Computed values

At the DFT (PBE) level, Mo2N (I41/amd) (+1% biaxial strain in the (110) plane) shows an electronic density of states near the Fermi level (within about 0.2 eV) of 0.718 states/eV per atom, a strain energy of 3.388 meV/atom and a direction-averaged in-plane stress σ_ip (positive for tension) of 4.666 GPa.
According to DFT (PBEsol), K3ZnH5 (I4/mcm) (-0.75% biaxial strain in the (100) plane) has a strain energy of 0.561 meV/atom and a direction-averaged in-plane stress σ_ip (positive for tension) of -0.305 GPa.
At the SevenNet-l3i5 (machine-learned potential) level, hexagonal WS₃ (P6/mmm) (remark: doubtful: it includes the strain energy of another functional's geometry) shows an E − E(P4/nmm) of 25.17 meV/atom.
According to MACE-MPA-0 (machine-learned potential), monoclinic ordered Zr₀.₅Ti₀.₅N (P2/m) (uniaxial strain ε = +1.2% along [001]) has a strain energy of 1.397 meV/atom and an axial stress under uniaxial loading (tensile positive) of 3.417 GPa.
At the DFT (LDA) level, Sc4AlInN6 (Pm) (remark: doubtful: it includes the strain energy of another functional's geometry) shows a ΔH_f of -1.98 eV atom⁻¹.
At the PBE+D4 level, hexagonal La₂SSe₂ (P-6m2) (-1.5% (10-10) biaxial strain, out-of-plane dimension fixed) shows a strain energy of 5.537 meV/atom and a direction-averaged in-plane stress σ_ip (positive for tension) of -1.786 GPa.
According to Stillinger-Weber (force field), orthorhombic CdHg₂Te₃ (Imm2) (-3% biaxial strain parallel to (010)) has a strain energy of 13.15 meV/atom and a direction-averaged in-plane stress σ_ip (positive for tension) of -2.088 GPa.
At the PBE+U level, trigonal ordered Cd₀.₅Zn₀.₅S (P3m1) (+1% biaxial strain parallel to (0001)) shows a hole effective mass m_h* harmonically averaged over directions of 0.460 m0.
According to DFT (PBEsol), CsHClF (Ima2) (-0.5% biaxial strain in the (010) plane) has a lowest zone-center optical phonon frequency (negative if imaginary) of 36.55 1/cm, a relative permittivity ε_r (electronic contribution, averaged over directions) of 2.381 and a directionally averaged long-wavelength refractive index of 1.543.
According to DFT (LDA), ZrSn3Se5Te3 (P3m1) (on the lattice of ZrPt3Se5Te3) (remark: doubtful: the average over energy may be far from the value at the Fermi level itself, and can even change the other way) has an electronic density of states near the Fermi level (within about 0.4 eV) of 0.428 states/eV per atom.
According to PET-OMAD-S (machine-learned potential), AlIn5As6 (Cm) (-1% uniaxial strain along [010]) has a V/N of 27.2 A^3/atom.
At the PET-OMat-S (machine-learned potential) level, LaMg2 (P63/mmc) shows a ΔH_f of -0.11 eV atom⁻¹.
At the PET-OMAD-S (machine-learned potential) level, wurtzite SiC (uniaxial strain ε = -1.5% along [0001]) (remark: without LO-TO splitting) shows a top zone-centre optical mode of 854 1/cm. When unstrained SiC (3C (zinc blende), F-43m) is measured, the highest zone-centre phonon is 797.5 cm⁻¹ (292 K, FTIR reflectance).
At the rigid-ion Morse (force field) level, cubic SrTiO₃ (+2.4% (110) biaxial strain, out-of-plane dimension fixed) (remark: without LO-TO splitting) shows a top zone-centre optical mode of 661 1/cm. In the lab, unstrained SrTiO3 (cubic perovskite, Pm-3m) shows a highest zone-centre phonon of 546 cm⁻¹ (earlier experimental reports).
According to PET-OMat-S (machine-learned potential), monoclinic Ga₅AlSbAs₅ (Pm) has a Hill shear modulus of 35.83 GPa, an isotropic Young's modulus in the Voigt–Reuss–Hill (VRH) scheme of 88.72 GPa, a Hill-averaged Poisson ratio of 0.238, an empirically estimated Vickers hardness of 5.410 GPa, a polycrystalline longitudinal elastic wave velocity v_l of 4.633 km/s and an aggregate shear-wave velocity V_S of 2.716 km/s.
According to DFT (PBEsol), SiO2 (Ima2) (+1.6% biaxial strain in the (001) plane, other dimensions held) has a strain energy of 2.695 meV/atom and a direction-averaged in-plane stress σ_ip (positive for tension) of 1.912 GPa.
At the SevenNet-l3i5 (machine-learned potential) level, Ga2AsSb (R3m) shows a ΔH_f of -0.22 eV atom⁻¹.
According to DFT (PBEsol), Mn2SSe (P3m1) (remark: not the ground state) has a magnetic moment per atom of 2.45 μB per atom.
At the DFT (r2SCAN) level, cubic Au₂Pb (Fd-3m) (+1% biaxial strain parallel to (001)) (remark: without LO-TO splitting) shows a top zone-centre optical mode of 171 1/cm.
According to DFT (PBEsol), rhombohedral AlBN₂ (R3m) (uniaxial strain ε = +1% along [0001]) (remark: doubtful) has a hole effective mass m_h* harmonically averaged over directions of 0.696 m0.
At the DFT (PBEsol) level, Hf2ZrCN2 (P-3m1) (+3% uniaxial strain along [0001]) shows a lattice parameter along the a axis of 3.196 Å, a c of 8.120 Å, a crystallographic density D_x of 11.29 g/cm³, a mean NN distance of 2.284 Å, a shortest bond length from N to its first coordination sphere of 2.284 Å and a maximum distance from N to its first-shell neighbors of 2.301 Å.
According to PBE+SOC, hcp V (P63/mmc) has an electronic density of states near the Fermi level (within about 0.2 eV) of 1.713 states/eV per atom.
At the revPBE level, monoclinic Zr₄RuPt₃Si₄ (Pm) (uniaxial strain ε = +3% along [010]) shows an electronic density of states near the Fermi level (within about 0.4 eV) of 0.534 states/eV per atom.
At the DFT (PBEsol) level, trigonal In₂NAs (P3m1) (+0.5% biaxial strain parallel to (0001)) shows a lattice parameter along the a axis of 3.885 Å, a c of 6.556 Å, a crystallographic density D_x of 6.174 g/cm³, a mean NN distance of 2.295 Å, a shortest bond length from In to its first coordination sphere of 2.164 Å and a maximum distance from In to its first-shell neighbors of 2.305 Å.
According to optB88-vdW, wurtzite Si₀.₅Ge₀.₅ (P6₃mc) has a calculated VBM–CBM gap of 0.48 eV. In the lab, Si0.5Ge0.5 (alloy, amorphous) shows an optical gap of 1.45 eV (film, hydrogenated a-Si,Ge:H, about 50 at.% Ge, glow discharge, Tauc plot).
According to DFT (PBEsol), hexagonal ZrRuSi (P-62m) (+3% biaxial strain parallel to (11-20)) has a V/N of 16.2 A^3/atom. Measurements on unstrained ZrRuSi (P-62m) find a volume of 15.78 Å³/atom (diffraction).
At the DFT (PBE) level, ScPb2NbO6 (Amm2) (+1% biaxial strain in the (100) plane) shows a maximum distance from Pb to its first-shell neighbors of 2.461 Å and a relative change in the (100) interplanar spacing of -0.672 %.
At the SevenNet-l3i5 (machine-learned potential) level, trigonal Cd₂HgZnS₄ (P3m1) (uniaxial strain ε = -2% along [11-20]) shows a V/N of 24.8 A^3/atom.
At the DFT (r2SCAN) level, In10GaSn (C2) (remark: doubtful: it includes the strain energy of another functional's geometry) shows a ΔH_f of 0.06 eV atom⁻¹.
At the DFT (PBEsol) level, rhombohedral KNbO3 (R3m) (-1% biaxial strain in the (0001) plane) shows an electron effective mass of 0.52 m0.
At the hybrid DFT (HSE06) level, SnSi2Ge3 (Imm2) (+2.4% biaxial strain in the (001) plane, other dimensions held) shows a calculated E_g^dir of 1.032 eV.
At the SevenNet-l3i5+D3(BJ) (machine-learned potential) level, rhombohedral Ga₆AlN₃As₄ (R3m) shows a V/N of 17.5 A^3/atom.